DFT results

At the GGA-PBEsol level, rock-salt SSr [Fm-3m] shows a volume per atom of 27 Å³/atom. As measured, it has a volume of 27.26 Å³/atom (diffraction). At the HSE06@PBE level, tetragonal Ba2HfO4 [I4/mmm] shows a calculated Eg of 5.0 eV. According to GGA-PBEsol, the (11-20) trigonal ISi2Y3 surface [P-3m1] (film thickness 8.3 Å) has a workfunction of 3.5 eV. According to GGA-PBEsol, trigonal AsB6N5 [P31m] has a ρ_calc of 4.148 g/cc, a mean NN distance of 1.623 Å, a unit cell dimension a of 4.664 Å, a c-axis length of 4.458 Å, an average nearest-neighbor distance around As (CN = 4) of 1.911 Å and an average nearest-neighbor distance around N (CN = 4) of 1.616 Å. At the DFT-LDA level, a nanosheet of rhombohedral ordered In0.5Ga0.5S [R3m] (thickness of 3 layers) (remark: doubtful) shows an electron affinity (EA) of 4.3 eV. According to GGA-PBEsol, a neutral N vacancy (next to 4 Ti and 2 Zr) in TiZrN2 [P4/mmm] (32-atom cell) has an average DOS within approximately ±0.4 eV of the Fermi level of 0.400 states/eV per atom. According to PET-OMat-S (machine-learned potential), orthorhombic IrNbSi [Pnma] has a volume per atom of 15 Å³/atom. Experimentally, it has a volume of 14.76 Å³/atom (diffraction). At the GGA-PBEsol level, the (110) Cu surface (film thickness 5.1 Å) shows a surface energy σ of 1.9 J/m^2. Experimentally, Cu (Fm-3m) has a mean surface energy of 1.67 J/m². According to MACE-MPA-0 (machine-learned potential), hexagonal ordered Ge1.5Sn1.5N4 [P-6] has a bulk elastic modulus of 121 GPa. According to HSE, nitrogen incorporated on the oxygen sublattice (N_O) in orthorhombic OZn [Imm2] (doped with 25% nitrogen and biaxially strained by -4.5% in the (110) plane) has a calculated widest gap in the density of states around EF of 0.629 eV, a calculated energy gap between occupied and unoccupied states of 0.084 eV and a maximum local spin moment of 0.451 Bohr magnetons. Experimentally, undoped OZn (phase not stated) has a band gap of 3.44 eV (2 K). At the r²SCAN level, silicon incorporated on the gallium sublattice (Si_Ga) in trigonal Al3As3Ga3P2Sb [P31m] (1/9 substitution) shows a calculated widest gap in the density of states around EF of 1.293 eV and a calculated energy gap between occupied and unoccupied states of 0.000 eV. According to GGA-PBEsol, rhombohedral CNNbTa [R3m] has a unit cell dimension a of 3.123 Å, a c-axis length of 15.36 Å, a ρ_calc of 11.51 g/cc, a mean NN distance of 2.178 Å and a shortest interatomic contact of 2.153 Å. At the RPBE level, orthorhombic C3GeSi4 [Amm2] shows an average DOS within approximately ±0.4 eV of the Fermi level of 0.102 states/eV per atom. According to GGA-PBEsol, a sheet of HfZrSnSeS5 has an ionization potential of 6.2 eV. At the DFT-LDA level, tetragonal BScSe3 [I-4m2] (biaxially strained by -1.5% in the ordered crystal's own (001) plane) shows an average DOS within approximately ±0.4 eV of the Fermi level of 0.243 states/eV per atom. At the GGA-PBEsol level, a neutral Pb-on-Te antisite in PbCdTe2 [R-3m] (28-atom cell) shows an average DOS within approximately ±0.4 eV of the Fermi level of 0.259 states/eV per atom. According to PBE+D3(BJ), rhombohedral ordered In0.5Ga0.5Se [R3m] has a volume per atom of 27 Å³/atom. At the WC level, a nanosheet of BiS3Sb3Te3 shows a calculated widest gap in the density of states around EF of 0.647 eV and a calculated energy gap between occupied and unoccupied states of 0.647 eV. At the PET-OMAD-S (machine-learned potential) level, rhombohedral Al5Ga2 [R-3m] shows an E_form of 0.0 eV/atom. At the GGA-PBE level, neutral titanium on the zirconium site (Ti_Zr) in hexagonal Ti2Zr [P6/mmm] (36-atom supercell, Zr-rich conditions) (remark: doubtful: it includes the strain energy of another functional's geometry) shows an E_f of -0.3 eV. According to rSCAN, antimony incorporated on the tin sublattice (Sb_Sn) in trigonal ordered Si0.5Ge0.25Sn0.25 [P3m1] (1/9 substitution) (remark: doubtful: it includes the strain energy of another functional's geometry) has a substitution energy E_sub of 0.5 eV. At the GGA-PBEsol level, the (110) cubic C surface [Fd-3m] (d_slab = 10.1 Å, hydrogen termination) shows an electron affinity (EA) of 1.0 eV. According to r²SCAN, the (001) monoclinic GaO3Sc surface [C2/m] (film thickness 11.7 Å) has a calculated Eg of 3.0 eV. At the GGA-PBEsol level, the (100) orthorhombic Fe2O3Sr surface [Cmmm] (film thickness 7.7 Å) shows an average DOS within approximately ±0.2 eV of the Fermi level of 0.589 states/eV per atom, a spin polarization near the Fermi level of -92.58 % and a maximum local spin moment of 2.928 Bohr magnetons. According to SCAN, CsCrP2Te7 [C2] (remark: doubtful: it includes the strain energy of another functional's geometry) has an E_form of -0.2 eV/atom. At the GGA-PBEsol level, the (11-20) surface of CoCuAl3 [P3m1] (4.0 Å film) shows an average DOS within approximately ±0.2 eV of the Fermi level of 0.775 states/eV per atom. According to r²SCAN, zirconium incorporated on the niobium sublattice (Zr_Nb) in rhombohedral BiLi2NbO6 [R-3] (1/4 substitution) has a calculated widest gap in the density of states around EF of 1.384 eV and a calculated energy gap between occupied and unoccupied states of 0.000 eV. According to GGA-PBEsol, aluminum incorporated on the silicon sublattice (Al_Si) (site 3 of 5) in 15R-CSi [R3m] (6.67% Al doping) has a unit cell dimension a of 3.088 Å, a c-axis length of 37.93 Å, an average distance from the impurity site to the 4 nearest atoms of 1.984 Å and a relative change in volume per atom of 1.088 %. At the PBEsol+D3(BJ) level, a nanosheet of trigonal Al2H8Mg [P-3m1] (1-layer) shows an E_form of 0.1 eV/atom. At the GGA-PBEsol level, a neutral Si vacancy (site 2 of 2) in TaTi3Si4 [Pmmm] (32-atom cell) shows an average DOS within approximately ±0.4 eV of the Fermi level of 0.676 states/eV per atom. According to GGA-PBE, the (0001) surface of D019 Fe3Ge [P63/mmc] (6.2 Å film) has a workfunction of 4.4 eV. According to DFT-LDA, a sheet of 2H-WTe2 [P63/mmc] (1 layer) has an ionization potential of 4.9 eV.